First-principles data

Calculations on wurtzite indium arsenide (P63mc, hexagonal) with HSE03 yield a calculated bandgap of 0.3 eV. Experimentally, InAs (wurtzite, P63mc) has a band gap of 0.48 eV (nanostructure, 10 K, polarized photocurrent spectroscopy). Calculations on BYNO (P4/mmm, tetragonal) (P4/mmm ordering, 67% unlike pairs) with DFT-r2SCAN yield a calculated bandgap of 2.6 eV. When Ba2YNbO6 (Fm-3m) is measured, the band gap is 3.8 eV (powder, diffuse reflectance). Calculations on Mg2Zn3S4Se (R3m) with PBE0 yield a calculated bandgap of 3.5 eV. Calculations on K2TaNbO6 (P4/mmm, tetragonal) with DFT-PBEsol yield a calculated bandgap of 1.8 eV. Experimentally, KTa0.5Nb0.5O3 (alloy) has a band gap of 3.6 eV.